DFT results

Sc6Sb4SeS (C2) / PBEsol / enthalpy of formation -1.2 eV/atom
FePt6Pd (Pmm2) / EAM (force field) / lowest ω_opt(Γ) (< 0 if imaginary) 45.70 cm^-1
AsS (Cmc21), at 4.5 GPa / rev-vdW-DF2 / density of states N(E) averaged over approximately E_F ± 0.4 eV 0.333 states/eV per atom / enthalpy difference with respect to the C2/c structure 134.4 meV atom⁻¹
AgAlSe2O8 (C2/m), at 6 GPa / PBEsol / electron effective mass 0.45 m0
Ga2SSe2 (C2/m) / r2SCAN / directionally averaged hole effective mass (harmonic mean) 0.536 m0
Ag2CaSiS4 (Pmn21) / HSE06 / calculated minimum vertical band gap 3.268 eV
BeMnS2 (I-42d), at 4.5 GPa / HSE06 / absorption edge at α = 10 μm⁻¹ 4.169 eV / optical reflectance for 589 nm light 16.91 % / index of refraction n for 589 nm light 2.397 / Im(ñ) at 589 nm 0.000 / index of refraction n for 193 nm light 2.816 / Im(ñ) at 193 nm 0.683
ordered Cd0.2Hg0.6Mg0.2Te (R3m), at 1.5 GPa / HSE06 / volume strain ε_V -3.424 %
UBiTe (P4/nmm), +3% (001) biaxial strain / rVV10 / net spin moment 0.9 μB per atom [measured: unstrained UBiTe (P4/nmm): saturation moment per atom = 0.7333 μB (single crystal, along c, 2 K, VSM magnetisation against field)]
BaGe3O4 (P-62c), +0.8% (10-10) biaxial strain / r2SCAN / electron effective mass 0.53 m0
AgZnNbO4 (I-4), +1.5% biaxial strain in the (001) plane, other dimensions held / HSE06 / avg. NN distance r_NN 1.948 Å / shortest Ag–neighbor distance in the first coordination shell 2.441 Å / maximum first-shell Ag–neighbour separation r_max 2.441 Å
C4H12F4O2Te2Pb2 (P-1), at 4.5 GPa / DD-RSH-CAM / calculated E_gap 5.4 eV
ZrPt2In (Pm-3m) / PET-OMAD-S (machine-learned potential) / enthalpy of formation -0.8 eV/atom
V3NbAl2N2 (P3m1) / PET-MAD-S 1.6 (machine-learned potential) (remark: without LO-TO splitting) / maximum zone-center phonon frequency (no LO-TO splitting) 529 cm^-1
Pb3SnS4 (Pm-3m) / MN15 / V/N 26 Å³ per atom
BeZn4Se5 (I-4), on the lattice of BeCd4Se5 / GLLB-SC / directionally averaged hole effective mass (harmonic mean) 0.287 m0
MnFe3Co3Pt (P4mm) / LDA (remark: not the ground state; doubtful) / incompressibility 241 GPa
PdCu2Si (Amm2) / MN15-L / density of states N(E) averaged over approximately E_F ± 0.2 eV 0.289 states/eV per atom
Ir2HgGa (P42/mmc) / v2-sregTM / density of states N(E) averaged over approximately E_F ± 0.4 eV 0.461 states/eV per atom
MgZnTiO4 (Cm) / HSE06 / absorption edge at α = 10 μm⁻¹ 4.803 eV / optical reflectance for 589 nm light 11.59 % / index of refraction n for 589 nm light 2.032 / Im(ñ) at 589 nm 0.000 / index of refraction n for 193 nm light 1.837 / Im(ñ) at 193 nm 0.806
Mo3IrPtAl3 (P3), P3 atomic arrangement with 50% mixed pairs / HSE03 / density of states N(E) averaged over approximately E_F ± 0.4 eV 0.657 states/eV per atom
FeSn8 (P-62m) / SG4 / V/N 24 Å³ per atom
NaCdF3 (Pm-3m) / r2SCAN / enthalpy of formation -2.5 eV/atom
ZnAu2Ga (P63/mmc) / LDA (VWN) / density of states N(E) averaged over approximately E_F ± 0.2 eV 0.196 states/eV per atom